Calculated properties

Calculations on Hf$_{2}$YN$_{3}$ (space group I4/mmm, No. 139) with MS0 (remark: doubtful: the pseudopotential, basis or grid may have caused an error) yield a formation energy of -1.75 eV per atom. Calculations on ordered Cs$_{0.5}$Rb$_{0.5}$CaAs$_{0.5}$Sb$_{0.5}$ (space group P4mm, No. 99) with r2SCAN yield a lattice constant a of 5.276 Å, a lattice constant c of 8.476 Å, a density of 3.486 g/cm³, a mean distance to the nearest neighbour of 3.292 Å, a mean distance from Cs to its 14 nearest neighbours of 4.156 Å and a mean distance from Rb to its 14 nearest neighbours of 4.183 Å. Calculations on In$_{3}$B$_{2}$As$_{5}$ (space group Imm2, No. 44) with BEEF-vdW yield a formation energy of 0.09 eV per atom. With LDA, we obtain for aluminum arsenide (AlAs) (at a pressure of 6 GPa) a Poisson's ratio (Hill average) of 0.320, a longitudinal speed of sound in a polycrystal of 6.184 km/s, a transverse speed of sound in a polycrystal of 3.182 km/s and an elastic Debye temperature of 385.2 K. In the lab, AlAs (F-43m) at ambient pressure shows a Poisson's ratio of 0.27, a longitudinal speed of sound of 5.7 km/s (approximate, derived from GaAs/AlAs superlattice line frequencies with elastic model, along growth axis, Raman folded acoustic phonons) and a Debye temperature of 416 K (single crystal). Calculations on RaBaSe$_{2}$ (space group Pmmn, No. 59) (periodic 2/2 multilayer) with GAM yield a hole mass (harmonic mean over directions) of 0.523 m_e. With r2SCAN, we obtain for BiInO2S (space group P4mm) a volume of 18.4 Å³ per atom. With rVV10, we obtain for SnCu$_{2}$Cl$_{6}$ (space group R3, No. 146) (+3% (0001) biaxial strain, out-of-plane dimension fixed) a lowest optical phonon at the zone centre (negative if imaginary) of 58.75 cm⁻¹. Calculations on Hf$_{3}$S$_{3}$SeTe$_{2}$ (space group P31m, No. 157) (shear strain of +1.12% between the [11$\bar{2}$0] and [0001] directions) with r2SCAN+D3(BJ) yield a mean distance to the nearest neighbour of 2.629 Å, a shortest distance from Te to its first shell of neighbours of 2.879 Å and a longest distance from Te to its first shell of neighbours of 2.882 Å. Calculations on ordered Zn$_{0.25}$Cd$_{0.75}$S$_{0.25}$Te$_{0.75}$ (space group Cm, No. 8) with HSE06 yield a longitudinal speed of sound in a polycrystal of 3.557 km/s, a transverse speed of sound in a polycrystal of 1.798 km/s and an elastic Debye temperature of 191.2 K. With HSE06+D3, we obtain for As2SeSBr2 (space group Pm) a volume of 26.7 Å³ per atom. With PBEsol, we obtain for InN (space group F-43m) (+2.4% biaxial strain in the (001) plane) (remark: without LO-TO splitting) a highest zone-center phonon of 448 cm⁻¹. Experimentally, InN (F-43m) has a highest zone-centre phonon of 457 cm⁻¹ (film, Raman scattering). With PET-MAD-S 1.6 (machine-learned potential), we obtain for SrBa$_{2}$Br$_{6}$ (space group P$\bar{6}$2m, No. 189) a lowest optical phonon at the zone centre (negative if imaginary) of 48.67 cm⁻¹. Calculations on Ca$_{5}$Sb$_{2}$OTe (space group P4/mmm, No. 123) with HSE06 yield an elastic Debye temperature of 306.4 K. With r2SCAN, we obtain for Bi$_{2}$ZnCaBa (space group Cmc2$_{1}$, No. 36) (+1.5% (001) biaxial strain) (remark: without LO-TO splitting) a highest zone-center phonon of 214 cm⁻¹. With HSE06, we obtain for Ta$_{3}$N$_{2}$ (space group R$\bar{3}$c, No. 167) a lowest optical phonon at the zone centre (negative if imaginary) of 119.0 cm⁻¹. With TM, we obtain for BeK$_{2}$Rb$_{2}$AsP (space group R3m, No. 160) a calculated band gap of 0.87 eV. Calculations on Ti2RhPtGa2 (space group P-6m2) (+2.4% biaxial strain in the (0001) plane) with HSE06 yield a density of states within about 0.2 eV of the Fermi level of 0.306 states/eV per atom, an energy relative to the unstrained cell of 18.91 meV/atom and a mean in-plane stress, positive in tension of 8.572 GPa. Calculations on TaZrTiSe$_{6}$ (space group P3m1, No. 156) with vdW-DF3-opt2 yield a formation energy of -1.12 eV per atom. With r2SCAN+rVV10, we obtain for RhSrO$_{6}$I (space group P312, No. 149) a hole mass (harmonic mean over directions) of 3.424 m_e. With PBEsol, we obtain for Al$_{3}$Ni$_{2}$Ru (space group P4/mmm, No. 123) a density of states within about 0.2 eV of the Fermi level of 0.369 states/eV per atom, a shear modulus (Hill average) of 100.6 GPa, a Young's modulus (Hill average) of 255.4 GPa, an elastic constant C11 of 270.9 GPa, an elastic constant C12 of 150.8 GPa and an elastic constant C13 of 124.9 GPa. With PET-OMat-S (machine-learned potential), we obtain for MoZn8 (space group I4/mmm) a formation energy of 0.06 eV per atom. With PBEsol, we obtain for Al4HfTiO10 (space group Amm2) a formation energy of -3.19 eV per atom. With HISS+SOC, we obtain for ordered Mg$_{0.5}$Zn$_{0.5}$S$_{0.25}$Se$_{0.75}$ (space group R3m, No. 160) a calculated smallest direct gap of 3.037 eV. With PBEsol, we obtain for Cd$_{3}$BeS$_{2}$Te$_{2}$ (space group Fmm2, No. 42) (remark: doubtful) a static dielectric constant of 11.3. With PET-OMAD-S (machine-learned potential), we obtain for PbSi$_{3}$Ge$_{4}$ (space group R3m, No. 160) (remark: without LO-TO splitting) a highest zone-center phonon of 382 cm⁻¹. Calculations on Ni$_{2}$HfB$_{2}$ (space group I4/mmm, No. 139) with r2SCAN+rVV10 yield a density of states within about 0.2 eV of the Fermi level of 0.507 states/eV per atom. With LDA, we obtain for Sc$_{2}$SSe$_{2}$ (space group C2/m, No. 12) a formation energy of -1.92 eV per atom. Calculations on IrTa$_{3}$ (space group Pm$\bar{3}$n, No. 223) (in the Mo$_{3}$Ir lattice) with PET-OMAD-S (machine-learned potential) (remark: without LO-TO splitting) yield a highest zone-center phonon of 293 cm⁻¹. With r2SCAN, we obtain for RuNb$_{3}$ (space group Fm$\bar{3}$m, No. 225) (at a pressure of 15 GPa) a lowest optical phonon at the zone centre (negative if imaginary) of 219.4 cm⁻¹. Calculations on Cd$_{2}$Cu$_{2}$Ba$_{2}$S$_{5}$ (space group C2/m, No. 12) (uniaxial [001] strain of +2%, laterally clamped) with HSE06 yield a calculated band gap of 2.15 eV. Experiment gives unstrained Cd2Cu2Ba2S5 (C2/m) a band gap of 2.21 eV (UV-vis diffuse reflectance). With MACE-MPA-0 (machine-learned potential), we obtain for Ga$_{4}$ZnP$_{4}$S (space group R3m, No. 160) (+0.5% (11$\bar{2}$0) biaxial strain) a volume of 20.9 Å³ per atom. Calculations on NbSi (space group Pm$\bar{3}$m, No. 221) with OFR2 (remark: doubtful: it includes the strain energy of another functional's geometry) yield an energy relative to the Cmcm structure of 405.5 meV/atom.